Computed values

## γ-Si3N4 in Fd-3m
PBEsol results
electron band mass: 0.38 m₀
experiment: Si3N4 (amorphous): electron mass = 0.5 m_e (film, approximate value)

## cubic NaTaO₃ in Pm3̄m, P = 8 GPa
LDA results
atomic volume: 12 Å^3/atom
experiment: NaTaO3 (Pm-3m) at ambient pressure: volume = 12.15 Å³/atom (diffraction)

## wurtzite AlP in P63mc, +3% uniaxial strain along [11-20], other dimensions held
HSE06 results
computed energy band gap: 2.4 eV
experiment: unstrained AlP (phase not stated): band gap = 2.5 eV (rounded value)

## CsCl-type SiCo in Pm3̄m
LDA results
remark: without LO-TO splitting
highest Γ-point phonon frequency: 282 1/cm
experiment: SiCo (P213): highest zone-centre phonon = 420 cm⁻¹ (single crystal, infrared reflectivity)

## Na₆Cl₅Br in Cmmm, -1% (010) biaxial strain
PBE results
static εr: 6

## SnWO5 in Pm
PET-OMAD-S+D3(BJ) (machine-learned potential) results
atomic volume: 13 Å^3/atom

## WSSe in P3̄m1, uniaxial [11̄00] strain of -2.4%
PBE0 results
computed Eg (direct): 3.163 eV
experiment: WSSe (alloy, P63/mmc): optical gap = 1.77 eV (1 layer, micro-photoluminescence peak)

## KZnP in P6₃/mmc, -1% (0001) biaxial strain
PBE results
wavenumber of the lowest-lying optical phonon at the Brillouin zone centre (negative if imaginary): 56.12 1/cm

## Al₂GaBAs₄ in P4̄2m, +1.2% (001) biaxial strain
LDA results
electron band mass: 0.22 m₀

## TaNb₃Co₁₂ in Pmm2
r2SCAN results
atomic volume: 12 Å^3/atom

## Sn3ReS8 in P-6m2, on the lattice of Mo3ReS8
WC results
density of states N(E) averaged over approximately EF ± 0.4 eV: 0.593 states/eV per atom

## Si₂CGe in P3m1, +3% (0001) biaxial strain
PBE results
density of states N(E) averaged over approximately EF ± 0.4 eV: 0.153 states/eV per atom
average in-plane normal stress (+ tensile, − compressive): 6.072 GPa

## Sn₃ZnO₄ in Pmm2, +3% (001) biaxial strain
MACE-MPA-0+D3(BJ) (machine-learned potential) results
strain energy per atom: 13.88 meV atom⁻¹
average in-plane normal stress (+ tensile, − compressive): 4.022 GPa

## BaNiFeF₇ in C2
PBE+U results
E_form: -3.1 eV/atom

## Co₃NiSi₈ in Cmmm, uniaxial [100] strain of +2%
PET-OMat-S (machine-learned potential) results
strain energy per atom: 2.659 meV atom⁻¹
axial stress under uniaxial loading (tensile positive): 3.364 GPa

## Hf₂ZrVO₈ in Cmmm, -3.6% biaxial strain in (001), no Poisson relaxation
vdW-DF results
density of states N(E) averaged over approximately EF ± 0.4 eV: 0.251 states/eV per atom
spin polarization near the Fermi level: 99.14 %
largest single-site spin moment (m_max): 0.957 μ_B
strain energy per atom: 46.29 meV atom⁻¹
average in-plane normal stress (+ tensile, − compressive): -18.24 GPa

## CdHgAsCl in P3m1, P = 1 GPa
PBE results
density of states N(E) averaged over approximately EF ± 0.2 eV: 0.165 states/eV per atom

## HfSi₄C₅ in P3m1
PET-MAD-S 1.6 (machine-learned potential) results
remark: without LO-TO splitting
highest Γ-point phonon frequency: 895 1/cm

## wurtzite AlN in P63mc, at 3 GPa
LDA results
computed energy band gap: 4.2 eV
experiment: AlN (wurtzite, P63mc) at ambient pressure: band gap = 6.28 eV (300 K)

## ZrPtSi₂ in Pmc2₁
WC results
computed energy band gap: 0.0 eV

## Sn₂BiPCl₂, 2D sheet
HSE06@PBE results
computed energy band gap: 1.0 eV

## LiScBi₂O₇ in C2
PBE results
E_form: -1.5 eV/atom

## auricupride (Cu₃Au)
AM05 results
compression modulus: 177 GPa
experiment: bulk modulus = 152 GPa

## Ge₅SiP₆ in Cm, uniaxial [100] strain of +2.4%
PBE+D3(BJ) results
a-axis length: 14.81 angstrom
unit-cell edge length b: 3.638 angstrom
lattice parameter c: 9.014 angstrom
density: 3.994 g/cm³
average nearest-neighbor distance: 2.344 angstrom
smallest first-neighbour distance of germanium: 2.358 angstrom